Simulation summary

Task: estimate the the learned potential PET-MAD, at its own relaxed structure and not DFT's result for Hf6Os8Ir8Si7 (Fm-3m).
Answer: V_0 (MLIP-relaxed structure) 15.04 A^3/atom, E_f (MLIP energies, MLIP-relaxed geometries) -0.688 eV per atom and machine-learned force field energy above the hull of competing phases at MLFF-optimised geometries 112 meV/atom

As measured, MoBr3 (Pmmn) has a volume of 28.53 Å³/atom (diffraction).
Task: estimate the r2SCAN+U result for molybdenum tribromide (MoBr3) (No. 221).
Answer: V/N 35.8 A^3/atom

Task: estimate the r2SCAN+U result for CoCr4O10 (No. 136).
Answer: formation enthalpy -1.84 eV per atom

Q: What does r2SCAN give for Ca2ZnAl2N4 (No. 15)?
A: The density is 3.80 g/cc and the atomization energy per atom is 4.66 eV per atom.

Task: estimate the PBE result for m-Ni4B3.
Answer: shear modulus G 91 GPa and elastic modulus (E) 240 GPa

Task: estimate the PBE result for ReMn5H3 (No. 157).
Answer: shear modulus G 165 GPa and elastic modulus (E) 389 GPa

Task: estimate the r2SCAN result for LaEuY3N5 (R3m) (remark: the magnetic order is undecided).
Answer: total magnetic moment per atom 0.00 μ_B/atom

Q: What does PBE give for LiLaO2 (P21/c)?
A: The formation enthalpy is -2.80 eV per atom.